crystal  symmetry  case  method  result  observed
vanadium aluminum oxide VAl3O6  R3, #146  -  PBE  unit-cell edge length a 4.892 Å; c 13.32 Å  -
rock-salt hafnium mononitride  -  (110) surface, slab thickness = 8.0 Å  PBE  specific surface energy 2.7 J/m²  -
indium gallium aluminum arsenide In2Ga3AlAs6  Cm, #8  -  MACE-MPA-0+D3(BJ) (machine-learned potential)  V/N 25 Å^3/atom  -
chalcopyrite silver gallium telluride  -  (110) surface, slab thickness = 8.9 Å  PBEsol  conduction band minimum below the vacuum level 4.0 eV  -
Ruddlesden-Popper barium orthoplumbate  -  (001) surface, slab thickness = 6.7 Å  PBE  conduction band minimum below the vacuum level 2.3 eV  -
Nb-W compound NbW2  Cmmm, #65  (010) surface, slab thickness = 9.1 Å  RPBE  DOS within ~0.2 eV of EF 0.780 states/eV per atom  -
hafnium zirconium oxide HfZr3O8  P-4m2, #115  Nb_Zr (site 2 of 2), 1/12 substitution  PBE  unit-cell edge length a 3.612 Å; c 10.52 Å; doped-site bond distance d_avg, averaged over the 4 nearest neighbours 2.003 Å; relative change in volume per atom -0.277 %  -
vanadium niobium oxide VNbO4  I4_1md, #109  (110) surface, slab thickness = 9.4 Å  PBEsol  workfunction 5.3 eV  -
ZrSn3S8  P2/m  -  PET-OMat-S+D3(BJ) (machine-learned potential)  incompressibility 39 GPa  -
YCo2B2  Fmmm  -  PBEsol  unit-cell edge length a 4.964 Å; lattice parameter b 4.965 Å; c 9.264 Å; crystallographic density Dx 6.643 g/cm^3; mean nearest-neighbor separation 2.157 Å; average distance between Co and its 4 nearest neighbours 1.986 Å  -
beta-GaS  P63/mmc  sheet, 1 layer  PBE+D3(BJ)  mean nearest-neighbor separation 2.357 Å; thickness excluding van der Waals radii 4.671 Å; unit-cell edge length a 3.606 Å  -
fcc hafnium  -  -  r2SCAN  DOS within ~0.4 eV of EF 1.373 states/eV per atom  -
SnSe2 (tin(IV) selenide)  I4_1/amd, #141  Al_Sn, 1/8 substitution  PBE  unit-cell edge length a 7.744 Å; c 10.96 Å; doped-site bond distance d_avg, averaged over the 6 nearest neighbours 2.611 Å; relative change in volume per atom -2.955 %  -
titanium niobium oxide TiNbO4  I-4m2, #119  (100) surface, slab thickness = 7.8 Å  r2SCAN+rVV10  workfunction 3.8 eV  -
PdSe2 (palladium diselenide)  Pa-3, #205  -  PBE  V/N 21 Å^3/atom  PdSe2 (Pbca): volume 21.20 Å³/atom (diffraction)
gallium aluminum phosphide GaAlP2  P3m1, #156  (11-20) surface, slab thickness = 9.6 Å  LDA  conduction band minimum below the vacuum level 4.2 eV  -